Measurements on C8H12Cl4N4O2V2 (P-1) at ambient pressure find a volume of 13.76 Å³/atom (120 K, diffraction). HSE06+D3 gives triclinic C<sub>8</sub>H<sub>12</sub>Cl<sub>4</sub>N<sub>4</sub>O<sub>2</sub>V<sub>2</sub> (P-1, no. 2) (at 2 GPa) an atomic volume of 11.7 Å³/atom.
When CO2 (Pa-3) is measured, the volume is 14.82 Å³/atom (150 K, diffraction). HSE06+D3 gives orthorhombic carbon dioxide (Pnma, no. 62) an atomic volume of 15.3 Å³/atom.
PBEsol gives MgZnHg2Te4 (I-42m) an atomic volume of 32.5 Å³/atom.
PBEsol predicts that triclinic P<sub>4</sub>Ta<sub>2</sub>O<sub>11</sub> (P-1, no. 2) has an atomic volume of 15.2 Å³/atom.